Calculated properties

CaAl3 (P63/mmc), (10-10) surface by r²SCAN => surface energy 0.73 J/m²
Y3IrIn5 (P-62m) by r²SCAN => net moment 0.00 μB per atom
monoclinic MoCu16Y7O32 (C2) by r2SCAN+U => energy of formation -1.86 eV per atom
schiavinatoite (NbBO4) by HSE06 => theoretical least direct gap 4.32 eV, theoretical band gap with spin-orbit coupling 4.29 eV
monoclinic SnBaS2 (P21/c) by r²SCAN => volume 29.7 Å³ per atom [measured: volume 28.57 Å³/atom (diffraction)]
orthorhombic Pt3K2S4 (Fmmm), P on the S site (PS) by the study of a defect (r2SCAN, along one configuration coordinate) => room-temperature width of the acceptor's emission band 0.34 eV, defect's Huang-Rhys factor 26.6
rhombohedral SrTlO2 (R-3m) by r²SCAN => density 8.02 g/cm³, energy above competing phases 198 meV/atom, cohesive energy 4.10 eV/atom, states at Fermi level 0.61 per eV per atom
CaNb2O6 (Pnma), interstitial H by derived from HSE06, and from the study of a defect (r2SCAN, against HSE06's band edges, with one trapped carrier's self-interaction removed), and from the study of a defect (r2SCAN, against HSE06's band edges) => formation energy of H⁺ at hydrogen's donor level 1.25 eV
triclinic ThSc8La7O24 (P1) by r²SCAN => theoretical band gap 0.66 eV
trigonal Zr8CuN8S5(0001) slab (P3m1) by r²SCAN => adsorption energy of H by r2SCAN -1.26 eV
orthorhombic SnZr3N (Cmcm) by r²SCAN => density 7.35 g/cm³, energy above competing phases -8 meV/atom, cohesive energy 6.17 eV/atom, states at Fermi level 0.39 per eV per atom
AgCuZnGeS4 (I-4) by HSE06 => theoretical band gap 2.08 eV
tetragonal Ga4Au3Ba (P4/mmm) by r²SCAN => energy of formation -0.49 eV per atom
Na2NiGa6Al20O41 (C2/m), interstitial He by r²SCAN => binding energy of one added He atom -0.35 eV, volume that one added He atom takes up -0.2 Å³, change of the cell's net moment with one He atom added 0.00 μB
tetragonal CuTiGe (I4/mmm) by r²SCAN => energy of formation -0.47 eV per atom
Pb6Zr15N10 (P-3m1) by r2SCAN, harmonic => lowest optical phonon at Γ (negative if imaginary) by r2SCAN 7 cm⁻¹, highest phonon at Γ without the LO shift by r2SCAN 491 cm⁻¹, lowest phonon among the waves that double the cell (negative if imaginary) by r2SCAN -5 cm⁻¹, top of the phonon spectrum by r2SCAN 497 cm⁻¹
Li2Mo3S4 (P1), neutral S vacancy by r2SCANh => change of the net moment by a vacancy 0.00 μB
cubic In2Pt(331) slab (Fm-3m) by r²SCAN => surface energy 0.97 J/m²
Mn3FeGe2 (Ibam), (010) surface by RPBE => adsorption energy of H by RPBE 0.27 eV, adsorption energy of OH by RPBE -0.23 eV, adsorption energy of H less that of OH by RPBE 0.51 eV
trigonal VTlTeO6 (P-31c) by r²SCAN => net moment 0.00 μB per atom
tetragonal Nb7Ba2O8F2 (I4/mmm) by r²SCAN => shear modulus 74 GPa, Young's modulus 190 GPa
orthorhombic AuPdZr (Pnma) by r²SCAN => net moment 0.00 μB per atom
orthorhombic Rh2Y7Te2 (Imm2) by r²SCAN => volume 27.1 Å³ per atom
monoclinic Fe3Ba7KGeS16 (Pm), neutral S vacancy (VS), S-rich by r2SCAN+rVV10 => defect formation energy 0.45 eV
monoclinic ZnNi3Cr8 (C2/m) by r²SCAN => shear modulus 80 GPa, Young's modulus 199 GPa
tetragonal SnGe25Si14(311) slab (P-4) by r²SCAN (remark: may be polar) => surface energy 1.31 J/m²
monoclinic C6H5O3N (P21) by r2SCAN+rVV10 => shear modulus 8 GPa, Young's modulus 21 GPa
hexagonal La2O3 (P63mc), no spin by r²SCAN => volume 16.7 Å³ per atom [measured: La2O3 (Ia-3): volume 18.62 Å³/atom (diffraction)]
orthorhombic Cu2PtBa2 (Immm) by r²SCAN => shear modulus 19 GPa, Young's modulus 51 GPa
monoclinic ZnTeO4(11-1) slab (P21/c) by r²SCAN => ionization potential 7.69 eV
tetragonal In3AgSb2Te2 (P-4m2) by r2SCAN+rVV10 => bulk modulus 45 GPa
tetragonal HgAgTh4(332) slab (I422) by r2SCAN+rVV10 => surface energy 1.35 J/m²